1T-stannic selenide, atomically thin sheet, N = 2 layers | r2SCAN meta-GGA | E_vac − E_VBM 6.26 eV
YGaSc2Al2N6 (space group C2) | GGA-PBE | average distance from Y to its 6 nearest neighbors 2.332 angstrom | average distance from Ga to its 6 nearest neighbors 2.240 angstrom
anti-CdI2-type Ti2O (space group P-3m1) | GGA-PBE | heat of formation -1.81 eV atom⁻¹
Hf₃Co₂Si₃ (space group Cmcm) | r2SCAN meta-GGA | a-axis lattice constant 3.800 angstrom | unit-cell edge length b 9.900 angstrom | length of lattice vector c 12.71 angstrom
Pd₂Ni₅IrSi₈ (space group Cm) | GGA-PBEsol | mean density of states in a window of roughly ±0.4 eV centred on EF 0.289 states/eV per atom | mixing enthalpy with respect to Pm PdNi₃Si₄ and Pm PdIr₃Si₄ -1.035 meV per atom
ordered In₀.₂₅Ga₀.₇₅Sb (space group P4̄3m) | GGA-PBEsol | calculated occupied-unoccupied gap 0.000 eV
CaCo2As2, (101) film, about 11 Å thick (on the ordered crystal's own axes) | rVV10 | mean density of states in a window of roughly ±0.2 eV centred on EF 0.677 states/eV per atom | spin polarization around the Fermi energy 12.70 % | largest local magnetic moment (spin contribution) 0.241 μB
(010) Y₂HfSiO₇ surface (space group Cm), d_slab = 9.2 Å | GGA-PBE | E_vac − E_VBM 5.68 eV
zinc thioindate (ZnIn₂S₄) (space group P6₃mc), atomically thin sheet, N = 2 layers | PBEsol0 | calculated band-gap energy 0.00 eV [lab value: ZnIn2S4 (P63mc): band gap 2.98 eV (nanostructure, 4 layers, micro-absorption edge)]
PbTiBr₆ (space group R3) | PBE+D3(BJ) | V/N 31.7 Å³ per atom
Mg₅ZnO₆ (space group Cm), neutral Vac_O center (site 5 of 6), 36-atom supercell | GGA-PBEsol | average outward relaxation of the first-neighbor shell around the defect -0.009 angstrom | largest host-atom relaxation distance 0.235 angstrom
PdNi (space group R3̄m) | GGA-PBEsol | mean density of states in a window of roughly ±0.2 eV centred on EF 1.593 states/eV per atom | mean Fermi velocity ⟨vF⟩ 2.931 10⁵ m/s | spin polarization around the Fermi energy -77.27 % | largest local magnetic moment (spin contribution) 0.834 μB
ordered W₀.₅Mo₀.₅Se₂ (space group P6̄m2), neutral Cuᵢ center, 24-atom supercell at +3% (0001) epitaxial strain | GGA-PBE | calculated largest spacing between adjacent energy levels near the Fermi level 0.373 eV | calculated occupied-unoccupied gap 0.000 eV [lab value: W0.5Mo0.5Se2 (monolayer, P63/mmc): optical gap 1.57 eV (monolayer, 300 K, photoluminescence)]
Sr2CoH6 (space group Fm-3m) | LAK | mean density of states in a window of roughly ±0.4 eV centred on EF 0.200 states/eV per atom
HfZr2Ti3N6 (space group C2/m), (100) surface, 4.7 Å film | r2SCAN meta-GGA | E_vac − EF 2.96 eV
potassium trichlorocadmate (KCdCl₃) (space group Pm3̄m) | GGA-PBEsol | V/N 27.4 Å³ per atom
orthorhombic ferrous disulfide, Co_Fe center, 1 out of 8 | DFT-LDA | calculated occupied-unoccupied gap 0.000 eV
(101̄0) NaNbS₂ surface (space group P6₃/mmc), d_slab = 5.9 Å | GGA-PBE | electron affinity χ 4.03 eV
Ga2PSb (space group P3m1), (11-20) surface, 8.1 Å film | GGA-PBEsol | calculated minimum direct energy gap 1.314 eV
ordered Hf₀.₅Ti₀.₅SnS₄ (space group C2/m), neutral Hf_Sn center, 24-atom simulation cell, with respect to the elemental phases | MACE-MPA-0 (machine-learned potential) | ΔEf -3.60 eV
ordered CdSe₀.₂₅S₀.₂₅Te₀.₅ (space group Pm) | GGA-PBEsol | mixing enthalpy with respect to P3m1 Cd₂SeTe and P3m1 Cd₂STe -0.197 meV per atom
ordered Cd₀.₆Hg₀.₂Zn₀.₂Te (space group R3m) | GGA-PBE | heat of formation -0.39 eV atom⁻¹
Sn2STe (space group R-3m), Bi substituting for Sn, 1 in 14 | PET-OMAD-S (machine-learned potential) | substitution energy 0.36 eV
GaAl₂NP₂ (space group I4̄m2) | GGA-PBE | V/N 16.7 Å³ per atom
LiPd₂Sn (space group Fm3̄m) | r²SCAN+rVV10 | mean density of states in a window of roughly ±0.2 eV centred on EF 0.381 states/eV per atom | mean Fermi velocity ⟨vF⟩ 9.093 10⁵ m/s
Ru₃Pt (space group Pm3̄m) | GGA-PBEsol | a-axis lattice constant 3.798 angstrom | mass density 15.10 g/cm3 | mean nearest-neighbour (NN) spacing 2.686 angstrom | shortest nearest-neighbor distance 2.686 angstrom
MgMn₆SnGe₅ (space group P6̄m2) | r²SCAN+rVV10 (remark: doubtful: it includes the strain energy of another functional's geometry) | mixing enthalpy with respect to P6/mmm MgMn₆Sn₆ and P6/mmm MgMn₆Ge₆ 26.02 meV per atom
(112̄0) Ca₃S₂Se surface (space group P6̄m2), d_slab = 6.0 Å | DFT-LDA | electron affinity χ 2.91 eV
iridium(IV) oxide (IrO₂) (space group P4₂/mnm), F_O center, 1 out of 16 | r2SCAN meta-GGA (remark: doubtful: it includes the strain energy of another functional's geometry) | substitution energy 0.07 eV
manganous oxide (MnO) (space group R3̄m), neutral Vac_O center, Mn-rich limit, 28-atom supercell | GGA-PBEsol | ΔEf 1.57 eV
Sc₄AlInN₆ (space group Pm) | GGA-PBEsol (remark: doubtful) | static dielectric constant 47.2
elemental silicon-III | GGA-PBE | V/N 18.5 Å³ per atom [lab value: volume 18.26 Å³/atom (diffraction)]